Ba16Zr7VO32 (P4/mmm, no. 123) by r2SCAN0 -> density ρ 6.11 g cm⁻³, energy above the lowest-energy combination of other phases 6 meV atom⁻¹
Ba24W7O42(SO6) (Fm-3m, no. 225) by r²SCAN -> density ρ 6.57 g cm⁻³, energy above the lowest-energy combination of other phases 134 meV atom⁻¹, cohesive energy per atom 5.81 eV per atom
(001) Mn2Pd3 surface (I4/mmm, no. 139) by RPBE -> DFT-RPBE adsorption energy E_ads of H -0.10 eV, RPBE adsorption energy of CO -0.81 eV, RPBE adsorption energy of H relative to that of CO 0.71 eV
Cu2InGaTe4 (I-4, no. 82) by HSE06+D3 -> calculated electronic band gap 1.42 eV; vs expt.: Cu2InGaTe4 (alloy, I-42d): band gap = 1.27 eV (film, optical absorption)